Compound	Symmetry	System	experiment	Method	Remark	Result
LiSrBO3	#14	-	volume = 11.64 Å³/atom (diffraction)	HSE06+D3	-	volume per atom 11 Å³/atom
HoIr	Pm-3m	-	volume = 19.36 Å³/atom (diffraction)	optB88-vdW	-	volume per atom 20 Å³/atom
Cs3Bi2Br9	P-3m1	on the r2SCAN+rVV10 structure	band gap = 2.5 eV	DD-RSH-CAM with spin-orbit coupling	-	calculated Eg^dir 3.32 eV
ZnSc2S4 thiospinel	-	structure relaxed at the r²SCAN level	band gap = 2.07 eV (powder, diffuse reflectance)	PBE0	-	calculated bandgap energy 2.2 eV
trigonal cesium antimony chloride	#150	-	volume = 33.68 Å³/atom (diffraction)	GGA-PBEsol	-	volume per atom 33 Å³/atom
NaCl-type ytterbium phosphide	-	-	-	r2SCAN+rVV10	in its own antiferromagnetic order	magnetization M 0.0 Bohr magnetons per atom
ThCr2Si2-type BaPd2As2	-	-	-	rVV10	-	formation enthalpy -0.7 eV atom⁻¹
CsCl-type ScRu	-	-	formation enthalpy = -89 kJ/mol (powder, direct synthesis calorimetry)	HSE	-	formation enthalpy -0.7 eV atom⁻¹
cesium tetrachlorocuprate (Cs2CuCl4)	#62	-	volume = 32.85 Å³/atom (diffraction)	r²SCAN	-	volume per atom 33 Å³/atom
t-sodium thioantimonate	-	-	a = 7.145, c = 7.277 Å (tetragonal)	revPBE	-	lattice parameter a 7.378 Å; unit-cell edge length c 7.571 Å
BaAg2SnS4	#23	structure relaxed at the r²SCAN level	-	HLE17	-	calculated Eg^dir 1.63 eV
RbCuZrS3	#63	-	-	optB86b-vdW	-	formation enthalpy -1.4 eV atom⁻¹
zinc-blende copper(I) chloride	#216	-	bulk modulus = 39.3 GPa (sphalerite)	PBE+D3	-	K0 57 GPa
BaLa2ZnO5	#140	-	-	revPBE	-	high-frequency dielectric constant 4.76
trimanganese silicide (Mn3Si)	#225	-	formation enthalpy = -103 kJ/mol (298 K)	PET-OMat (a learned potential that was trained on PBE), at its own relaxed structure and not DFT's	-	formation enthalpy -0.3 eV atom⁻¹
rutile-type chromium dioxide	-	geometry optimized at the r²SCAN+U level	-	LAK	-	calculated bandgap energy 0.0 eV
CeRu4Sb12	Im-3	-	-	revPBE	-	volume per atom 25 Å³/atom
osmium tetroxide (OsO4)	#15	-	formation enthalpy = -394.1 kJ/mol	MACE-MPA-0 (a learned potential that was trained on PBE), at its own relaxed structure and not DFT's	-	formation enthalpy -0.9 eV atom⁻¹
RbCu2VS4	#40	structure relaxed at the r²SCAN level	band gap = 1.45 eV (optical measurement)	an optimally tuned hybrid with spin-orbit coupling	-	calculated bandgap energy 2.5 eV
delafossite CoPdO2	R-3m	-	-	r²SCAN	-	cohesive energy E_coh 4.67 eV atom⁻¹
CaC2-type LuC2	I4/mmm	-	formation enthalpy = -117 kJ/mol (298 K)	PET-MAD (a learned potential that was trained on r2SCAN), at its own relaxed structure and not DFT's	-	formation enthalpy -0.3 eV atom⁻¹
α-nickel(II) sulfide	-	-	volume = 13.60 Å³/atom (diffraction)	HSE06+D3	D3 may have made this false	volume per atom 14 Å³/atom
dolomite calcium magnesium carbonate	-	-	a = 4.808, c = 16.01 Å (dolomite)	r2SCAN+rVV10	-	lattice parameter a 4.800 Å; unit-cell edge length c 15.807 Å
hexagonal Laves phase NbFe2	-	-	formation enthalpy = -14.7 kcal/mol, or -0.212 eV/atom (298 K)	PET-OMATPES (a learned potential that was trained on r2SCAN), at its own relaxed structure and not DFT's	-	formation enthalpy 0.0 eV atom⁻¹
osmium diantimonide (OsSb2)	#58	structure relaxed at the r²SCAN level	band gap = 0.2 eV	G0W0 from PBE	-	calculated bandgap energy 0.6 eV
CuSiO3·H2O	#148	-	volume = 9.34 Å³/atom (diffraction)	MS2	-	volume per atom 10 Å³/atom
B20 cobalt monosilicide	#198	-	-	rev-vdW-DF2	-	spin moment of cobalt 0.00 μ_B
iron chromite (FeCr2O4)	#227	-	a = 8.379 Å (chromite)	r2SCAN+D3	D3 may have made this false	lattice parameter a 8.328 Å
AlB2-type magnesium diboride	-	-	volume = 9.68 Å³/atom (diffraction)	MS2	-	volume per atom 9 Å³/atom
orthorhombic iron disilicide	-	-	formation enthalpy = -18.6 kcal/mol, or -0.269 eV/atom (298 K)	DFT-LDA	-	formation enthalpy -0.6 eV atom⁻¹
lanthanum copper oxysulfide (LaCuOS)	#129	-	volume = 17.00 Å³/atom (diffraction)	GGA-PBE	-	volume per atom 17 Å³/atom
zinc-blende gallium arsenide	#216	-	a = 5.65 Å (zincblende, 298 K)	PBE+D3	-	lattice parameter a 5.675 Å